Simulation summary

- intermetallic InNi3 (I4/mmm): GGA-PBEsol formation energy from the elements -0.08 eV per atom [experimental value: InNi3 (P63/mmc): formation enthalpy = -47.1 kJ/mol, or -0.122 eV per atom (at 298 K)]
- HfZr2CN2 (P3m1), at 4 GPa: GGA-PBE lattice parameter a 3.250 angstrom, c-axis lattice parameter 7.941 angstrom, mass density 9.165 g/cm3, mean NN distance 2.281 angstrom, shortest N–neighbor distance in the first coordination shell 2.272 angstrom, longest N bond length in the first coordination shell 2.326 angstrom
- lithium magnesium manganese oxide Li2MgMn3O8 (R-3m), +1.2% uniaxial strain along [0001]: GGA-PBEsol net spin moment 0.64 Bohr magnetons per atom [experimental value: Li2MgMn3O8 (P4332): net moment = 0.643 μB/atom (roughly, at 1.8 K, by magnetisation measurements, on a polycrystal)]
- lutetium indium nitride LuIn2N3 (Immm): MACE-MPA-0 (machine-learned potential) wavenumber of the lowest-lying optical phonon at the Brillouin zone centre (negative if imaginary) 105.4 cm⁻¹
- AsAlN2 (P3m1): GGA-PBEsol mass density 3.970 g/cm3, mean NN distance 1.915 angstrom, lattice parameter a 3.106 angstrom, c-axis lattice parameter 13.01 angstrom, mean distance between the arsenic site and the 4 closest atoms 2.291 angstrom
- ZrTaVSi6 (P2): SCAN density of electronic states g(E) within roughly 0.2 eV on either side of the Fermi level 0.254 states/eV per atom
- R8 elemental silicon: LDA (remark: doubtful) θ_D from elastic constants 646.9 K [experimental value: Si (phase not stated): Debye temperature = 645 K (listed as high-temperature value)]
- ordered Ta0.5Nb0.5C (Cm): MACE-MPA-0 (machine-learned potential) wavenumber of the lowest-lying optical phonon at the Brillouin zone centre (negative if imaginary) 102.3 cm⁻¹
- rock-salt MgSe (Fm-3m): r²SCAN calculated smallest direct gap 3.439 eV [experimental value: MgSe (zincblende, F-43m): band gap = 4.0 eV]
- intermetallic Fe4CoNi (Amm2), +0.75% shear strain between [010] and [100]: MEAM (force field) E_strain 0.269 meV per atom, shear stress component 0.989 GPa
- Hf4AlN3 (P63/mmc): PET-OMAD-S (machine-learned potential) arithmetic mean of the Voigt and Reuss shear moduli 113.9 GPa, polycrystalline Young's modulus (Hill) 283.8 GPa, c11 331.9 GPa, c12 108.5 GPa, c13 125.5 GPa, c33 294.4 GPa
- intermetallic W7Co (Cmmm): EAM (force field) arithmetic mean of the Voigt and Reuss shear moduli 135.8 GPa, polycrystalline Young's modulus (Hill) 347.6 GPa, Poisson's ratio (Hill) 0.280, v_L (polycrystal) 4.979 km s⁻¹, aggregate shear-wave velocity V_S 2.751 km s⁻¹, θ_D from elastic constants 365.5 K
- CoCuAl (P3m1): WC density of electronic states g(E) within roughly 0.2 eV on either side of the Fermi level 0.867 states/eV per atom, Fermi velocity averaged over the Fermi surface 2.603 10⁵ m/s, spin polarization near the Fermi level -41.52 %, largest single-site spin moment (m_max) 0.880 μ_B
- ordered Mg2Sn0.5Si0.5O4 (F-43m): GGA-PBEsol electron band mass 0.33 m_0
- hafnium titanium vanadium silicide Hf2Ti2VSi3 (Pm), -1.5% biaxial strain in the (010) plane: GGA-PBE net spin moment 0.07 Bohr magnetons per atom
- lanthanum yttrium tantalum oxide LaYTa2O8 (P2), +2% biaxial strain in the (010) plane: MACE-MPA-0 (machine-learned potential) E_strain 8.968 meV per atom, average in-plane stress (tensile positive) 5.223 GPa